Computed values

Within GGA-PBEsol, ScMgAl (Imma) is found to have a polycrystalline P-wave velocity of 6.932 km/s, an isotropic aggregate V<sub>S</sub> of 4.146 km/s and a Θ<sub>D</sub> (elastic) of 503.1 K.

In<sub>2</sub>SbP (P-4m2) was studied in TASK, where its average electron effective mass equals 0.05 m_e.

Sc4AsSe3 (Cmmm) was studied in GGA-PBEsol, where its Θ<sub>D</sub> (elastic) equals 382.4 K.

In<sub>4</sub>P<sub>2</sub>AsSb (P-4m2) was studied in HSE06, where its calculated band gap equals 0.52 eV.

Sr2SiO4 (I4/mmm) was studied in RS-DDH+SOC, where its calculated smallest direct gap equals 7.220 eV.

Ga2Al2S2Te3Se (P1) was studied in r²SCAN, where its ΔH<sub>f</sub> equals -0.70 eV/atom.

CuCd<sub>2</sub>GaSe<sub>4</sub> (I-4) (-3.6% biaxial strain in the (110) plane) was studied in GGA-PBEsol, where its energy relative to the unstrained structure equals 19.11 meV/atom and its mean in-plane normal stress in the tension-positive convention equals -3.442 GPa.

Within LDA, Rb2K2Au4SeS3 (Imm2) is found to have a direction-averaged hole mass m<sub>h</sub> (harmonic mean) of 0.821 m_e.

Within r²SCAN, WIrGe (F-43m) is found to have an electrical resistivity at 300 K of 39.2 uOhm cm.

Within HISS, Zn<sub>2</sub>HfO<sub>4</sub> (Imma) is found to have an isotropic aggregate V<sub>S</sub> of 3.020 km/s and a Θ<sub>D</sub> (elastic) of 444.0 K.

scheelite-type HfSiO<sub>4</sub> was studied in GGA-PBEsol, where its mean atomic volume equals 9.7 Å3/atom. Measurements on HfSiO4 (I41/amd) find a volume of 10.73 Å³/atom (diffraction).

TiMoAl<sub>2</sub> (Imm2) was studied in r²SCAN, where its mean density of states in a window of roughly ±0.2 eV centred on E<sub>F</sub> equals 0.658 states/eV per atom, its average v<sub>F</sub> equals 2.784 10⁵ m/s, its direction-averaged ω<sub>p</sub> equals 3.322 eV and its product of resistivity and electron mean free path, averaged over directions equals 17.14 10⁻¹⁶ Ω m².

Within vdW-DF-cx, B1 ScSe is found to have a mean density of states in a window of roughly ±0.2 eV centred on E<sub>F</sub> of 0.610 states/eV per atom, an average v<sub>F</sub> of 6.520 10⁵ m/s and an E − E(P63/mmc) of 36.30 meV/atom.

Within GGA-PBEsol, HgHfCl<sub>6</sub> (R-3) is found to have an average electron effective mass of 0.76 m_e.

Within MACE-MPA-0+D3(BJ) (machine-learned potential), Cd<sub>2</sub>SnGeP<sub>4</sub> (I-4) is found to have a compression modulus of 75 GPa.

CaRhGe<sub>3</sub> (I4mm) was studied in LDA, where its mean density of states in a window of roughly ±0.2 eV centred on E<sub>F</sub> equals 0.341 states/eV per atom.

SrCuAgSiSSe3 (P1) (on the lattice of SrCuAgGeSSe3) was studied in M08-SO, where its calculated smallest direct gap equals 4.189 eV.

chalcopyrite BeGeP<sub>2</sub> was studied in r²SCAN, where its D<sub>calc</sub> equals 3.412 g/cm³, its average nearest-neighbor distance ⟨d<sub>NN</sub>⟩ equals 2.212 Å, its lattice parameter a equals 5.185 Å, its c-axis lattice parameter equals 10.40 Å and its P-site bond length averaged over the 4 nearest neighbours equals 2.250 Å.

Within rev-vdW-DF2, 3R-TaS<sub>2</sub> (+2% biaxial strain in the (0001) plane) is found to have a wavenumber of the lowest-lying optical phonon at the Brillouin zone centre (negative if imaginary) of 216.1 cm⁻¹.

NbIr<sub>3</sub>Si<sub>4</sub> (R3) was studied in HSE06, where its wavenumber of the lowest-lying optical phonon at the Brillouin zone centre (negative if imaginary) equals 100.9 cm⁻¹.

Within PET-OMAD-S (machine-learned potential), SnPbGe3Si3 (Pm) is found to have a ΔH<sub>f</sub> of 0.15 eV/atom.

CoPdAu<sub>2</sub>In (P3m1) was studied in HSE06 (remark: not the ground state), where its mean density of states in a window of roughly ±0.2 eV centred on E<sub>F</sub> equals 0.366 states/eV per atom, its spin polarisation in the vicinity of the Fermi level equals -19.78 % and its maximum local spin moment equals 2.145 Bohr magnetons.

Na<sub>3</sub>HF<sub>2</sub> (Immm) (-0.8% uniaxial strain along [001]) was studied in N12-SX, where its calculated smallest direct gap equals 7.002 eV.

Rh<sub>2</sub>Ga<sub>2</sub>Sn (P-3m1) was studied in MS-PBEl, where its mean atomic volume equals 17.0 Å3/atom.